| crystal | symmetry | case | theory | remark | result | observed |
|---|---|---|---|---|---|---|
| C20H10N4S2 | P-1 | - | B3LYP | - | theoretical smallest direct gap 1.804 eV | - |
| Sr₂CdPBi | P2₁/m, no. 11 | keeping the Sr₂ZnPBi lattice | DFT-HSE06 | - | theoretical smallest direct gap 0.690 eV | - |
| rubidium germanium chloride | Cmcm, no. 63 | - | DFT-HSE06 | - | theoretical smallest direct gap 3.509 eV; total-energy difference E − E_R3̄ 57.23 meV per atom | RbGeCl3 (P21/m): optical gap 3.9 eV (powder, UV-visible absorption edge) |
| C₁₈H₁₄O₂S₂ | P1̄, no. 2 | at 2 GPa | HSEsol | - | theoretical smallest direct gap 1.498 eV; directionally averaged hole effective mass (harmonic mean) 1.299 m0 | - |
| BaSrHf2O6 | Fm-3m | - | DFT-HSE06 | - | theoretical smallest direct gap 5.268 eV | - |
| α-lead difluoride | - | - | DD-RSH-CAM | - | theoretical smallest direct gap 7.391 eV | PbF2 (CaF2 type, Fm-3m): band gap 5.0 eV (approximate) |
| Hg2Be2S3Te | Cm | - | DFT-r2SCAN | - | theoretical smallest direct gap 0.967 eV | - |
| TiSn₂S₆ | P3̄1m, no. 162 | - | DFT-r2SCAN | - | theoretical smallest direct gap 0.564 eV | - |
| thortveitite-type indium disilicate | - | under uniaxial strain of +1.6% in the [001] direction, other dimensions fixed | DFT (LDA) | - | theoretical smallest direct gap 2.684 eV | - |
| C₂H₆Se₆ | P2₁/c, no. 14 | -0.5% [010] uniaxial strain | r2SCAN+D3(BJ) | - | theoretical smallest direct gap 0.628 eV | - |
| Na₂CdGeSe₃Te | Cm, no. 8 | keeping the Ag₂CdGeSe₃Te lattice | GW (G₀W₀@r2SCAN) | - | theoretical smallest direct gap 2.311 eV | - |
| Cs₂KRbMg₂Cd₂Sb₄ | Fmm2, no. 42 | +2.4% [100] uniaxial strain | M11 | - | theoretical smallest direct gap 4.862 eV | - |
| PdNb₂O₆ | C2/m, no. 12 | keeping the CuNb₂O₆ lattice | DFT-HSE06 | doubtful: a missing or small moment may come from starting with too little spin, or none | theoretical smallest direct gap 2.039 eV | - |
| CaPb₂Te₃ | Immm, no. 71 | under uniaxial strain of +1% in the [010] direction, other dimensions fixed | DFT-HSE06 | - | theoretical smallest direct gap 1.880 eV | - |
| ScSbSe₃ | - | ultrathin sheet, under an in-plane biaxial strain of +1.6% | DFT-PBEsol | - | theoretical smallest direct gap 1.328 eV | - |
| zinc(II) selenide | P6₃mc, no. 186 | - | DFT-HSE06 | - | theoretical smallest direct gap 2.343 eV | ZnSe (zincblende, F-43m): band gap 2.7 eV (298 K) |
| C17H22B10 | P-1 | - | HSE06+D3(BJ) | - | theoretical smallest direct gap 2.773 eV | - |
| SrBi₂O₆ | P3̄1m, no. 162 | +3% [112̄0] uniaxial strain | DD-r2SCANH | - | theoretical smallest direct gap 3.403 eV; optical transition energy (median) 9.352 eV | - |
| Pd₂TeSeO₆ | Cm, no. 8 | -1% [010] uniaxial strain | GW (G₀W₀@HSE06) | - | theoretical smallest direct gap 2.990 eV | - |
| Pt2SbN3 | P21 | on the lattice of Pt2AsN3 | DFT-HSE06 | - | theoretical smallest direct gap 1.067 eV | - |
| bismuth tetroxide | C2/c, no. 15 | +2% biaxial strain parallel to (001) | DFT-HSE06 | - | theoretical smallest direct gap 2.130 eV | unstrained BiO2 (C2/c): band gap 2.0 eV (powder) |
| C₈H₂₀Cu₂I₂N₄S₄ | P1̄, no. 2 | at 2 GPa | r2SCAN+D4+SOC | - | theoretical smallest direct gap 2.143 eV | - |
| RbNbI₅Cl | P1, no. 1 | - | GW (G₀W₀@r2SCAN) | - | theoretical smallest direct gap 1.688 eV | - |
| Al₅GaP₅As | Pmm2, no. 25 | - | DFT-r2SCAN | - | theoretical smallest direct gap 1.831 eV | - |